Simulation summary

A nanosheet of germanium monosulfide (on the lattice of GeSe) was studied in MACE-MPA-0 (machine-learned potential) (remark: doubtful: it relaxed to a cell whose proportions differ from the given one's by over 8%; without LO-TO splitting), where its maximum zone-center phonon frequency (no LO-TO splitting) equals 310 cm^-1. AlBN2 (P3m1, #156) (-1.5% biaxial strain in the (0001) plane) was studied in DFT (PBEsol) (remark: without LO-TO splitting), where its maximum zone-center phonon frequency (no LO-TO splitting) equals 1024 cm^-1. Within MACE-MPA-0 (machine-learned potential), ScCrH2 (Pmmm) (+1% uniaxial strain along [001]) (remark: without LO-TO splitting) is found to have a maximum zone-center phonon frequency (no LO-TO splitting) of 1347 cm^-1. Within PET-OMAD-S (machine-learned potential), Pt3Li (Pm-3m, #221) (remark: without LO-TO splitting) is found to have a maximum zone-center phonon frequency (no LO-TO splitting) of 376 cm^-1. Within RPBE, zirconium orthosilicate (F-43m, #216) (remark: without LO-TO splitting) is found to have a maximum zone-center phonon frequency (no LO-TO splitting) of 1018 cm^-1. In experiments on ZrSiO4 (zircon, tetragonal, I41/amd), the highest zone-centre phonon is 1008 cm⁻¹ (Raman spectroscopy). Within MACE-MPA-0 (machine-learned potential), AuIn3Sn4 (C2/m, #12) (remark: without LO-TO splitting) is found to have a maximum zone-center phonon frequency (no LO-TO splitting) of 144 cm^-1. Within MACE-MPA-0 (machine-learned potential), Li2AgP (Cmcm, #63) (remark: without LO-TO splitting) is found to have a maximum zone-center phonon frequency (no LO-TO splitting) of 392 cm^-1. carbon (Fd-3m, #227) was studied in PET-OMAD-S (machine-learned potential) (remark: without LO-TO splitting), where its maximum zone-center phonon frequency (no LO-TO splitting) equals 1271 cm^-1. Experimentally, it has a highest zone-centre phonon of 1332 cm⁻¹ (diamond, single crystal, Raman). Within DFT (PBE), Cs2PdI6 (I4/mmm) (remark: without LO-TO splitting) is found to have a maximum zone-center phonon frequency (no LO-TO splitting) of 200 cm^-1. Ga3PAsSb (P3m1, #156) was studied in PET-MAD-S 1.6 (machine-learned potential) (remark: without LO-TO splitting), where its maximum zone-center phonon frequency (no LO-TO splitting) equals 342 cm^-1. InGa2P2As (I-4m2, #119) was studied in PET-OMAD-S (machine-learned potential) (remark: without LO-TO splitting), where its maximum zone-center phonon frequency (no LO-TO splitting) equals 338 cm^-1. CsCl-type CoGa (-3% biaxial strain in the (001) plane) was studied in PET-MAD-S 1.6 (machine-learned potential) (remark: without LO-TO splitting), where its maximum zone-center phonon frequency (no LO-TO splitting) equals 260 cm^-1. Within DFT (PBEsol), Hf2SiN4 (Fd-3m) (remark: without LO-TO splitting) is found to have a maximum zone-center phonon frequency (no LO-TO splitting) of 778 cm^-1. ordered AlAs0.5P0.5 (P-4m2, #115) was studied in DFT (PBEsol) (remark: without LO-TO splitting), where its maximum zone-center phonon frequency (no LO-TO splitting) equals 413 cm^-1. hcp Co (P63/mmc) (+0.8% biaxial strain in the (0001) plane) was studied in DFT (r2SCAN) (remark: without LO-TO splitting), where its maximum zone-center phonon frequency (no LO-TO splitting) equals 116 cm^-1. cubic BaTiO3 (Pm-3m) (+2% biaxial strain in the (001) plane, other dimensions held) was studied in PET-OMat-S (machine-learned potential) (remark: without LO-TO splitting), where its maximum zone-center phonon frequency (no LO-TO splitting) equals 439 cm^-1. In experiments on unstrained BaTiO3 (tetragonal perovskite, P4mm), the highest zone-centre phonon is 520 cm⁻¹ (powder, 300 K, Raman spectroscopy). Within SevenNet-0 (machine-learned potential), PbSi5C3Ge3 (P3m1, #156) (remark: doubtful: it relaxed to a cell whose proportions differ from the given one's by over 8%; without LO-TO splitting) is found to have a maximum zone-center phonon frequency (no LO-TO splitting) of 825 cm^-1. Within PET-MAD-S 1.6 (machine-learned potential), ordered In0.8Al0.2N (R3m, #160) (remark: without LO-TO splitting) is found to have a maximum zone-center phonon frequency (no LO-TO splitting) of 760 cm^-1. aluminum nitride was studied in DFT (r2SCAN) (remark: without LO-TO splitting), where its maximum zone-center phonon frequency (no LO-TO splitting) equals 739 cm^-1. Experiment gives AlN (F-43m) a highest zone-centre phonon of 646 cm⁻¹ (film, infrared spectroscopic ellipsometry). Within DFT (PBEsol), SnTeO4 (Pnma, #62) (remark: without LO-TO splitting) is found to have a maximum zone-center phonon frequency (no LO-TO splitting) of 780 cm^-1. Within SevenNet-0 (machine-learned potential), Ta2S5 (Pmm2) (remark: without LO-TO splitting) is found to have a maximum zone-center phonon frequency (no LO-TO splitting) of 433 cm^-1. Within DFT (PBE), magnesium tungsten oxide (I41/amd, #141) (remark: without LO-TO splitting) is found to have a maximum zone-center phonon frequency (no LO-TO splitting) of 961 cm^-1. Measurements on MgWO4 (wolframite, P2/c) find a highest zone-centre phonon of 916.8 cm⁻¹ (298 K, highest Raman-active mode, Ag; infrared modes not listed, Raman spectroscopy). Within DFT (PBE), HfSi4Ge5 (I-4m2, #119) (remark: without LO-TO splitting) is found to have a maximum zone-center phonon frequency (no LO-TO splitting) of 379 cm^-1. Within DFT (PBE), CsCl-type CoFe (remark: without LO-TO splitting) is found to have a maximum zone-center phonon frequency (no LO-TO splitting) of 240 cm^-1. Within DFT (PBEsol), layered LiCrO2 (R-3m) (remark: not the ground state; without LO-TO splitting) is found to have a maximum zone-center phonon frequency (no LO-TO splitting) of 566 cm^-1. In the lab, it shows a highest zone-centre phonon of 589 cm⁻¹ (powder, Raman scattering at ambient conditions). orthorhombic SiSe2 (Ibam) was studied in PBE+D3(BJ) (remark: without LO-TO splitting), where its maximum zone-center phonon frequency (no LO-TO splitting) equals 492 cm^-1. When SiSe2 (Ibam) is measured, the highest zone-centre phonon is 515 cm⁻¹ (bulk chain structure of edge-sharing tetrahedra, Raman). Within DFT (PBEsol), wurtzite indium(III) phosphide (P63mc, #186) (-0.8% uniaxial strain along [1-100]) (remark: without LO-TO splitting) is found to have a maximum zone-center phonon frequency (no LO-TO splitting) of 327 cm^-1. Experimentally, unstrained InP (zinc blende (B3), F-43m) has a highest zone-centre phonon of 306.9 cm⁻¹ (confocal micro-Raman). Within DFT (PBE), ordered Zn0.5Hg0.5Se0.5Te0.5 (Pmm2, #25) (-1% biaxial strain in the (100) plane) (remark: without LO-TO splitting) is found to have a maximum zone-center phonon frequency (no LO-TO splitting) of 177 cm^-1. KLaTi2O6 (Amm2, #38) (+0.5% biaxial strain in the (001) plane) was studied in PET-OMAD-S (machine-learned potential) (remark: without LO-TO splitting), where its maximum zone-center phonon frequency (no LO-TO splitting) equals 698 cm^-1. Within DFT (PBEsol), ordered Ta1.6Nb0.4C (C2/m, #12) (remark: without LO-TO splitting) is found to have a maximum zone-center phonon frequency (no LO-TO splitting) of 682 cm^-1. Within MACE-MPA-0 (machine-learned potential), hcp Mg (P63/mmc) (at 2 GPa) (remark: without LO-TO splitting) is found to have a maximum zone-center phonon frequency (no LO-TO splitting) of 243 cm^-1. When Mg (hcp, P63/mmc) at ambient pressure is measured, the highest zone-centre phonon is 7.23 THz (290 K, Γ3+ mode, from force-constant fit to measured phonon data). Within MACE-MPA-0 (machine-learned potential), barium cuprate (Pmma, #51) (remark: without LO-TO splitting) is found to have a maximum zone-center phonon frequency (no LO-TO splitting) of 462 cm^-1.